First-principles data

r²SCAN+rVV10 run on Mo0.639W0.361Se2 (No. 194), random solid solution finished: ΔH_f = -0.70 eV/atom
r²SCAN+rVV10 run on Cd0.5Zn0.5GeAs2 (I-42d), random alloy finished: ΔH_f = -0.17 eV/atom
r²SCAN+rVV10 run on MgSe0.622S0.378 (No. 216), random solid solution finished: ΔH_f = -1.52 eV/atom
r²SCAN run on Cr2ZrTaO8 (No. 65) finished: ΔH_f = -2.83 eV/atom
r²SCAN+rVV10 run on HgS0.5Te0.5 (P3221), random alloy finished: ΔH_f = -0.17 eV/atom
r²SCAN+rVV10 run on Bi1.75Fe0.25S3 (P1), random alloy (remark: The cell didn't keep the structure that is given, since its atoms moved up to 1.2 Å from their sites, so its values are those of a distorted form) finished: ΔH_f = -0.41 eV/atom
r²SCAN+rVV10 run on Ba4PN (No. 10) finished: ΔH_f = -0.77 eV/atom
r²SCAN run on Bi2(SO4)3 (C2/c) finished: ΔH_f = -1.47 eV/atom [measured: Bi2(SO4)3 (phase not stated): formation enthalpy = -2544.3 kJ/mol (298 K)]
r²SCAN run on SmRh2B2C (No. 139) finished: ΔH_f = -0.68 eV/atom
r²SCAN run on Al1.958Lu0.042O3 (R-3c), random alloy finished: ΔH_f = -3.30 eV/atom
r²SCAN+U run on rutile manganese difluoride finished: ΔH_f = -2.95 eV/atom [measured: formation enthalpy = -803 kJ/mol (298 K)]
r²SCAN run on BP0.892As0.108 (F-43m), random alloy finished: ΔH_f = -0.44 eV/atom
r²SCAN run on Sc7Ge2Te2 (No. 44) finished: ΔH_f = -0.91 eV/atom
r²SCAN+rVV10 run on Cu2TeCl6 (No. 148) finished: ΔH_f = -0.70 eV/atom
r²SCAN run on LaAsS (Pnma) finished: ΔH_f = -1.90 eV/atom
r²SCAN run on Mn0.5Sc0.5IrSi (No. 62), random solid solution finished: ΔH_f = -0.95 eV/atom
r²SCAN+rVV10 run on Pt0.857Nb0.143Se2 (P-3m1), random alloy finished: ΔH_f = -0.48 eV/atom
r²SCAN run on V6Ga2C (No. 139) finished: ΔH_f = -0.34 eV/atom
r²SCAN+rVV10 run on Ba4Cu (No. 64) finished: ΔH_f = 0.03 eV/atom
r²SCAN+U run on LuV0.25Ni0.75O3 (No. 62), random solid solution finished: ΔH_f = -2.75 eV/atom
r²SCAN+rVV10 run on Ba2Pd2Zn (No. 166) finished: ΔH_f = -0.48 eV/atom
r²SCAN run on beta-bismuth niobate finished: ΔH_f = -2.30 eV/atom
r²SCAN+rVV10 run on GeS0.896Se0.104 (No. 62), random solid solution finished: ΔH_f = -0.27 eV/atom
r²SCAN+U run on nickel(II) orthosilicate (Ni2SiO4) (No. 227) finished: ΔH_f = -2.05 eV/atom [measured: formation enthalpy = -1390 kJ/mol (powder, 298.15 K)]